Within WC, Nb2TiVSe8 in C2/m is found to have a density of states within about 0.4 eV of the Fermi level of 0.600 states/eV per atom, a spin polarisation near the Fermi level of 26.02 % and a largest spin moment on one atom of 1.289 μB.
In experiments on unstrained CuMnSb (F-43m), the ordered moment is 3.8 μB (single crystal, for Mn, single-crystal neutron diffraction at low temperature). Within PBEsol, CuMnSb in I-4m2 (-2% biaxial strain in the (001) plane) is found to have a density of states within about 0.4 eV of the Fermi level of 0.340 states/eV per atom and a largest spin moment on one atom of 4.176 μB.
Within PBEsol, Ta3NbS10 in P4mm is found to have a density of states within about 0.4 eV of the Fermi level of 0.448 states/eV per atom.
Within PBEsol, IrPt₃Si₄ in Cm (-0.5% [001] uniaxial strain) is found to have a density of states within about 0.4 eV of the Fermi level of 0.220 states/eV per atom, an energy relative to the unstrained cell of 0.263 meV/atom and a uniaxial stress, positive in tension of -1.142 GPa.
V₂TiWO₈ in C2/m (+4.5% [100] uniaxial strain) was studied in LAK, where its density of states within about 0.4 eV of the Fermi level equals 0.345 states/eV per atom, its spin polarisation near the Fermi level equals 89.57 % and its largest spin moment on one atom equals 1.633 μB.
NbV₂TiO₈ in C2/m (under biaxial strain of +0.5% in the (010) plane) was studied in PBE, where its density of states within about 0.4 eV of the Fermi level equals 0.475 states/eV per atom, its spin polarisation near the Fermi level equals 91.13 %, its largest spin moment on one atom equals 1.091 μB, its energy relative to the unstrained cell equals 0.579 meV/atom and its mean in-plane stress, positive in tension equals 1.731 GPa.
Nb₂LiO₅ in Cmcm (using the LiV₂O₅ cell parameters) was studied in r2SCAN, where its density of states within about 0.4 eV of the Fermi level equals 0.211 states/eV per atom.
InB₅As₆ in Amm2 was studied in rev-vdW-DF2, where its density of states within about 0.4 eV of the Fermi level equals 0.092 states/eV per atom.
Within PBEsol+U, SrLa in Cmmm (on the lattice of SrEu) (remark: doubtful) is found to have a density of states within about 0.4 eV of the Fermi level of 1.930 states/eV per atom.
Within LDA, Ni₈CoFe₃ in P2/m is found to have a density of states within about 0.4 eV of the Fermi level of 0.886 states/eV per atom, a spin polarisation near the Fermi level of -46.91 % and a largest spin moment on one atom of 2.695 μB.
Within PBE, Fe3SSe2 in P-6m2 (-0.8% uniaxial strain along [1-100]) is found to have a density of states within about 0.4 eV of the Fermi level of 1.124 states/eV per atom, a spin polarisation near the Fermi level of -41.65 %, a largest spin moment on one atom of 2.649 μB, an energy relative to the unstrained cell of 0.239 meV/atom and a uniaxial stress, positive in tension of -0.604 GPa.
AlIn₂N₂As in Pm (under biaxial strain of -1.6% in the (010) plane) was studied in r2SCAN, where its density of states within about 0.4 eV of the Fermi level equals 0.072 states/eV per atom.
ordered TiSi₀.₅Ge₀.₅ in P2₁/m was studied in r²SCAN+D3(BJ), where its density of states within about 0.4 eV of the Fermi level equals 0.417 states/eV per atom.
Within LDA, ordered PtS₀.₇₅Se₁.₂₅ in P3m1 (shear strain of +3% between the [0001] and [11̄00] directions) is found to have a density of states within about 0.4 eV of the Fermi level of 0.234 states/eV per atom.
Within PBEsol, Al₃Zr₄C₆ in P6₃/mmc (-1.5% [0001] uniaxial strain) is found to have a density of states within about 0.4 eV of the Fermi level of 0.095 states/eV per atom, an energy relative to the unstrained cell of 3.087 meV/atom and a uniaxial stress, positive in tension of -5.261 GPa.
WHfS4 in P-3m1 was studied in PBE+D3(BJ), where its density of states within about 0.4 eV of the Fermi level equals 0.125 states/eV per atom.
Ni₃Co₂Si₁₀ in R3̄m (+0.5% [0001] uniaxial strain) was studied in LDA, where its density of states within about 0.4 eV of the Fermi level equals 0.182 states/eV per atom.
Within PBE, FeCr₅Se₃Te₃ in P3m1 (under biaxial strain of -1.5% in the (0001) plane) is found to have a density of states within about 0.4 eV of the Fermi level of 0.709 states/eV per atom, a spin polarisation near the Fermi level of 22.24 % and a largest spin moment on one atom of 2.977 μB.
Within PBEsol, In₂B₄N₃P₃ in Cm is found to have a density of states within about 0.4 eV of the Fermi level of 0.173 states/eV per atom.
Within vdW-DF-C09, Pd₃YN₂I₂ in Cc (under biaxial strain of -4.5% in the (001) plane) is found to have a density of states within about 0.4 eV of the Fermi level of 0.449 states/eV per atom.
Within LDA+U, Sr3ZrTiRuO9 in P3m1 (remark: doubtful: the average over energy may be far from the value at the Fermi level itself, and can even change the other way) is found to have a density of states within about 0.4 eV of the Fermi level of 0.244 states/eV per atom and a spin polarisation near the Fermi level of -38.81 %.
Sn₆CuAu₂Pd₃ in P3̄m1 was studied in revPBE, where its density of states within about 0.4 eV of the Fermi level equals 0.411 states/eV per atom.
TeSeMoO₉ in Amm2 was studied in r2SCAN (remark: doubtful), where its density of states within about 0.4 eV of the Fermi level equals 0.217 states/eV per atom.
Experiment gives Mn3Ga (I4/mmm) an ordered moment of 2 μB (powder, for Mn, neutron diffraction). Within PBEsol, cubic Mn3Ga in Fm-3m (spins alternating (110) planes) is found to have a density of states within about 0.4 eV of the Fermi level of 1.213 states/eV per atom, a largest spin moment on one atom of 1.853 μB and an energy relative to the ferromagnetic start of -23.60 meV per Mn atom.
Within SCAN, Mo₃NbN₄ in P3̄m1 is found to have a density of states within about 0.4 eV of the Fermi level of 0.435 states/eV per atom.
Nb₃Ta₂ZrN₆ in C2/m (at 8 GPa) was studied in PBE, where its density of states within about 0.4 eV of the Fermi level equals 0.419 states/eV per atom.
Within PBE, AlIn₂PSb₂ in C2/m (at 4 GPa) is found to have a density of states within about 0.4 eV of the Fermi level of 0.303 states/eV per atom.
Hf₂NbSr₃O₉ in P4/mmm was studied in PBE (remark: doubtful), where its density of states within about 0.4 eV of the Fermi level equals 0.155 states/eV per atom.
Within PBE, NbTiO₄ in P2₁/c (remark: doubtful) is found to have a density of states within about 0.4 eV of the Fermi level of 0.550 states/eV per atom and a spin polarisation near the Fermi level of 55.33 %.
Al₂Nb₃Hf₃C₄ in P3̄m1 (+1.5% strain along the [0001] axis, no transverse cell relaxation) was studied in PBE, where its density of states within about 0.4 eV of the Fermi level equals 0.318 states/eV per atom, its energy relative to the unstrained cell equals 2.724 meV/atom and its uniaxial stress, positive in tension equals 4.465 GPa.
Sn₃Zr₅Se in P6₃/mcm was studied in PBEsol, where its density of states within about 0.4 eV of the Fermi level equals 0.473 states/eV per atom.
In the lab, FeNi (alloy, Fm-3m) shows an ordered moment of 2.6 μB (for Fe, neutron diffuse scattering). FeNi in Fmmm was studied in LAK, where its density of states within about 0.4 eV of the Fermi level equals 0.678 states/eV per atom, its spin polarisation near the Fermi level equals -64.52 % and its largest spin moment on one atom equals 2.969 μB.